[PBE] Pb2TiHfO6 (Amm2), at 1.5 GPa: computed minimum direct band gap = 2.293 eV
[r2SCAN] Ti3HfO8 (Cmmm, no. 65) (remark: doubtful): average electron effective mass = 0.94 mₑ
[PET-MAD-S 1.6 (machine-learned potential)] ZrBaS3 (P63/mmc, no. 194): elastic stiffness c11 = 76.19 GPa, elastic stiffness c12 = 30.51 GPa, elastic stiffness c13 = 12.99 GPa, elastic stiffness c33 = 119.0 GPa, elastic stiffness c44 = -14.37 GPa
[PBEsol] PbCsI3 (Pm-3m, no. 221): formation energy from the elements = -1.17 eV atom⁻¹; vs lab value: PbCsI3 (Pnma): formation enthalpy -538.9 kJ/mol (solution calorimetry in DMSO)
[PBEsol] L12 Ni3Mn: total magnetic moment per atom = 1.13 μB/atom; vs lab value: saturation moment per atom 1.02 μB (atomically ordered)
[PBE+D3(BJ)] Ga4TeSe3 (P3m1, no. 156) (remark: without LO-TO splitting): ω_max(Γ) = 302 cm-1
[PBEsol] TaC (P63/mmc, no. 194), started as wurtzite: K0 = 269 GPa; vs lab value: TaC (Fm-3m): bulk modulus 330 GPa
[SevenNet-l3i5+D3(BJ) (machine-learned potential)] Mo4SSe6Te (Pm, no. 6), +1.5% uniaxial strain along [010]: elastic strain energy = 1.402 meV/atom, applied uniaxial stress (σ > 0 for tension) = 1.452 GPa
[PBE+U] CoK6Ge2O8 (P-1, no. 2): formation energy from the elements = -1.95 eV atom⁻¹
[PBE] FeSi-type CoSi (remark: without LO-TO splitting): ω_max(Γ) = 425 cm-1; vs lab value: highest zone-centre phonon 423.4 cm⁻¹ (B20 cubic, single crystal, 40 K, inelastic neutron scattering)
[PBEsol] Ti2CO (R-3m, no. 166), -2% biaxial strain in the (11-20) plane: computed E_gap = 0.00 eV
[LDA] Ni2Al5 (I4/mmm), +2.4% uniaxial strain along [110]: mean density of states in a window of roughly ±0.2 eV centred on EF = 0.309 states/eV per atom, applied uniaxial stress (σ > 0 for tension) = 4.024 GPa
[MACE-MPA-0 (machine-learned potential)] WC-type NbN, +1.5% biaxial strain in the (0001) plane: volume = 11.1 Å^3/atom; vs lab value: unstrained NbN (P-6m2): volume 10.44 Å³/atom (diffraction)
[HSE06@PBE] Cs2ZnS2 (Ibam), +4.5% biaxial strain in the (001) plane: computed E_gap = 3.75 eV
[LDA] Cd8SSe7 (Pm, no. 6), +4.5% shear strain between [100] and [010]: computed E_gap = 0.44 eV
[MACE-MPA-0+D3(BJ) (machine-learned potential)] CuH2OCl (Cmcm, no. 63): formation energy from the elements = -0.84 eV atom⁻¹
[EAM (force field)] Cu3AgPt (Cm, no. 8): modulus of rigidity (Hill average) = 35.38 GPa, polycrystalline Young's modulus (Hill) = 96.07 GPa, Poisson's ratio (Voigt–Reuss–Hill average) = 0.358, vL (polycrystal) = 3.602 km s⁻¹, transverse elastic wave velocity in the polycrystal = 1.695 km s⁻¹, Debye temperature from elastic constants = 239.6 K
[PBE+D3(BJ)] ZrTe2O8 (P-3m1): average electron effective mass = 0.59 mₑ
[GFN1-xTB (tight binding)] InN (P63/mmc, no. 194): volume = 15.2 Å^3/atom; vs lab value: InN (P63mc): volume 15.39 Å³/atom (diffraction)
[GW (G0W0@PBE)] cubic Rb2Se, +2.4% biaxial strain in the (110) plane: computed E_gap = 3.15 eV
[PBEsol] VNbN2 (Pmm2, no. 25), -1% uniaxial strain along [100]: mean density of states in a window of roughly ±0.4 eV centred on EF = 0.186 states/eV per atom, elastic strain energy = 1.611 meV/atom, applied uniaxial stress (σ > 0 for tension) = -5.362 GPa
[PET-OMAD-S (machine-learned potential)] epsilon-FeSi (P213, no. 198): vL (polycrystal) = 7.666 km s⁻¹, transverse elastic wave velocity in the polycrystal = 4.427 km s⁻¹, Debye temperature from elastic constants = 664.8 K; vs lab value: Debye temperature 515 K (calorimetric)
[PET-OMAD-S (machine-learned potential)] delta3-MoN, -4.5% uniaxial strain along [0001], other dimensions held: elastic strain energy = 46.29 meV/atom, applied uniaxial stress (σ > 0 for tension) = -35.09 GPa
[PBEsol] ZrSi2N4 (P21/m): computed E_gap = 1.88 eV
[PBEsol] SiGeO4 (Cmmm): volume = 8.6 Å^3/atom
[PBEsol] Zn5S3Se2 (R3m, no. 160): computed E_gap = 1.50 eV
[MACE-MPA-0+D3(BJ) (machine-learned potential)] ScHO2 (Cmc21, no. 36): energy relative to the R-3m phase = -44.52 meV/atom
[revPBE] GaInN2 (P3m1, no. 156): volume = 14.2 Å^3/atom
[PBEsol] SrMnCoAs2 (I-4m2), +1.6% biaxial strain in the (001) plane, other dimensions held (remark: doubtful): total magnetic moment per atom = 0.23 μB/atom
[PBE] rock-salt AlAs (Fm-3m): formation energy from the elements = -0.22 eV atom⁻¹; vs lab value: AlAs (F-43m): formation enthalpy -27.8 kcal/mol (298 K)
[r2SCAN] NbTiO4 (I-4m2, no. 119), +1.6% uniaxial strain along [110]: total magnetic moment per atom = 0.12 μB/atom
[r2SCAN] ScYBN3 (Imm2, no. 44): density ρ = 4.350 g cm⁻³, average nearest-neighbor distance ⟨dNN⟩ = 1.931 Å, length of lattice vector a = 3.106 Å, cell length b = 3.833 Å, cell length c = 11.97 Å, avg. NN distance at the B site (6 neighbors) = 2.127 Å